crystal; space group; system; functional; volume per atom [Å3/atom]; experimental value
Nb₄CN₂; I4/mmm, No. 139; -; PBE; 12.2; -
cubic germanium telluride; Fm-3m, No. 225; -; PBEsol; 25.8; volume = 27.27 Å³/atom (diffraction)
Pb₂HfTiO₆; Fm-3m, No. 225; -; LDA; 12.6; -
cubic SZO; -; under an applied pressure of 6 GPa; rigid-ion Morse (force field); 14.0; SrZrO3 (Pnma) at ambient pressure: volume = 13.79 Å³/atom (diffraction)
HoPr3FeAl; F-43m; -; PBE; 26.4; -
CaAgAs; P6₃/mmc, No. 194; -; r2SCAN; 22.4; CaAgAs (P-62m): volume = 21.32 Å³/atom (diffraction)
InBSb₂; R3m, No. 160; under an applied pressure of 1.5 GPa; PBEsol; 24.6; -
GeSc₂Se₂Te₂; Imm2, No. 44; -; PET-MAD-S 1.6+D3(BJ) (machine-learned potential); 26.2; -
AuAlS2; R3m; -; PET-OMat-S (machine-learned potential); 23.8; -
Pt2MnGa; Fm-3m; -; PBEsol; 14.4; -
Si5C4Ge; Imm2; -; PBEsol; 11.8; -
NiZnN₂Cl₂; Amm2, No. 38; under an applied pressure of 4 GPa; rev-vdW-DF2; 14.1; -
high quartz (silica); -; -; MACE-MPA-0 (machine-learned potential); 14.0; volume = 13.23 Å³/atom (diffraction)
MnP-type CrP; Pnma; -; r2SCAN; 12.0; volume = 12.47 Å³/atom (diffraction)
Y₂Al₃N₅; R-3m, No. 166; -; AM05; 10.7; -
Li₂TaNbO₆; R3, No. 146; (11-20)-plane biaxial strain: +0.5%; PBE; 10.9; -
zirconium dioxide (ZrO₂); P4₂/nmc, No. 137; -; MACE-MPA-0 (machine-learned potential); 11.8; volume = 11.13 Å³/atom (diffraction)
CdZnSSe; R3m; -; Stillinger-Weber (force field); 23.6; -
iron(III) tantalate (FeTaO₄); P2/c, No. 13; -; PET-OMat-S (machine-learned potential); 11.2; -
PdAg3; Pnnm; -; PET-OMat-S (machine-learned potential); 17.1; -
sodium chloride (NaCl); -; -; PBE; 23.0; volume = 22.43 Å³/atom (298 K, diffraction)
Ga₃AlO₆; Cm, No. 8; -1.5% uniaxial deformation along [001]; SevenNet-0 (machine-learned potential); 10.5; -
HfTa₃O₈; Pmmm, No. 47; -4.5% uniaxial deformation along [010]; r2SCAN; 11.7; -
TiRu₂IrO₈; P2/m, No. 10; +0.8% uniaxial deformation along [100]; SevenNet-0 (machine-learned potential); 10.9; -
Ta₃NiSi₄; Pm, No. 6; (001)-plane biaxial strain: -1.5%; RPBE; 15.0; -
Ru₃Cu₄Al₃; Pm, No. 6; under an applied pressure of 10 GPa; LDA; 11.9; -
Hf₃SnO₈; Cmmm, No. 65; -; r2SCAN; 10.7; -
AlBC; P-6m2; -; PBEsol; 9.4; -
Co2Ni3Si10; Immm; -3% uniaxial strain along [100]; PBEsol; 12.5; -
Ga₃P₂As; P3m1, No. 156; under an applied pressure of 4 GPa; PBEsol; 20.0; -
Fe2CoNiB2; Fmm2; -; LDA; 8.2; -
Mg₈S₃Se₅; R3m, No. 160; -; r2SCAN; 24.8; -